DFT (PBE) predicts that Li5CdAg6Sn4 (Fmm2) has an atomic volume of 19 Å³ per atom. DFT (PBE) gives rock salt niobium carbide (Fm-3m) an atomic volume of 11 Å³ per atom. Experimentally, it has a volume of 11.16 Å³/atom (diffraction). MACE-MPA-0 (machine-learned potential) predicts that NbTiO4 (P4/mmm) has an atomic volume of 10 Å³ per atom. DFT (r2SCAN) gives orthorhombic NaCdSb (Pnma) an atomic volume of 27 Å³ per atom. DFT (PBE) predicts that monoclinic Al6P3SbAs2 (C2) has an atomic volume of 23 Å³ per atom. SevenNet-l3i5 (machine-learned potential) predicts that rhombohedral TaNbMoCo9 (R3m) has an atomic volume of 12 Å³ per atom. vdW-DF-cx predicts that tetragonal SnCuO2 (P4mm) has an atomic volume of 14 Å³ per atom. DFT (PBEsol) predicts that monoclinic La2LuYO6 (Pm) has an atomic volume of 14 Å³ per atom. PET-OMat-S (machine-learned potential) predicts that cubic Nb6BiSb (Pm-3) has an atomic volume of 19 Å³ per atom. DFT (PBEsol) gives tetragonal ordered Hf0.5Ti0.5O2 (I-4m2) an atomic volume of 13 Å³ per atom. PBE+D3(BJ) predicts that monoclinic BiSb3Te6 (Pm) has an atomic volume of 32 Å³ per atom. PET-OMat-S (machine-learned potential) gives tetragonal LaCu2Ge2 (I4/mmm) an atomic volume of 18 Å³ per atom. MACE-MPA-0 (machine-learned potential) predicts that tetragonal Na2TaNbO6 (P4/m) has an atomic volume of 12 Å³ per atom. PET-OMAD-S+D3(BJ) (machine-learned potential) gives zinc blende cadmium sulfide (F-43m) an atomic volume of 24 Å³ per atom. Experimentally, it has a volume of 24.81 Å³/atom (diffraction). GFN1-xTB (tight binding) gives cubic aluminum phosphide an atomic volume of 21 Å³ per atom. PET-OMat-S (machine-learned potential) predicts that cubic PtInGa (F-43m) has an atomic volume of 21 Å³ per atom.